Computed values

| Compound | Space group | Case | Method | Calculated VBM–CBM gap [eV] | experiment |
|---|---|---|---|---|---|
| SnSSe | P-3m1 | - | optB88-vdW | 0.58 | SnSSe (alloy, P-3m1): band gap 1.59 eV (nanostructure, diffuse reflectance) |
| S3SeWZr | - | nanosheet | hybrid DFT (HSE06) | 0.00 | - |
| hexagonal InGaO3 | P63/mmc | at 3 GPa | HSE06@PBE | 3.27 | InGaO3 (β-Ga2O3 type, C2/m) at ambient pressure: band gap 3.3 eV (approximate) |
| tetragonal O4Sn3Zn | P4mm, No. 99 | under an applied pressure of 1.5 GPa | HSE06@PBE | 1.20 | - |